DFT results

Q: What does DFT (PBE) give for alpha-PbO2-type GeO2 in Pbcn, No. 60?
A: The cell volume per atom is 9.5 A^3/atom.
When GeO2 (P42/mnm) is measured, the volume is 9.22 Å³/atom (diffraction).

Q: What does PBE+D3(BJ) give for LaAsI6 in R3?
A: The cell volume per atom is 40.9 A^3/atom.

Q: What does DFT (PBE) give for Sc3In2GaN6 in C2, No. 5?
A: The cell volume per atom is 11.8 A^3/atom.

Task: estimate the r2SCAN+D3(BJ)-ATM result for IrO2 in Pa-3, No. 205.
Answer: cell volume per atom 9.6 A^3/atom
As measured, IrO2 (P42/mnm) has a volume of 10.68 Å³/atom (diffraction).

Task: estimate the Stillinger-Weber (force field) result for CdHgSTe in Cm, No. 8.
Answer: cell volume per atom 29.1 A^3/atom

Q: What does SevenNet-l3i5 (machine-learned potential) give for ScInO3 in R32, No. 155?
A: The cell volume per atom is 12.6 A^3/atom.

Q: What does PBE+D3(BJ) give for Al3Si in P63/mmc, No. 194?
A: The cell volume per atom is 15.3 A^3/atom.

Task: estimate the WC result for InGa5AsP2Sb3 in Cm, No. 8.
Answer: cell volume per atom 25.9 A^3/atom

Task: estimate the PET-OMat-S (machine-learned potential) result for In2GaAs3 in Imm2, No. 44.
Answer: cell volume per atom 27.6 A^3/atom

Task: estimate the PET-MAD-S 1.6 (machine-learned potential) result for Ti4MoN5 in C2/m, No. 12.
Answer: cell volume per atom 9.6 A^3/atom

Q: What does DFT (PBEsol) give for AlInB6N8 in Cm, No. 8?
A: The cell volume per atom is 8.1 A^3/atom.

Task: estimate the DFT (PBEsol) result for SnSi2CGe2 in I-4m2.
Answer: cell volume per atom 18.9 A^3/atom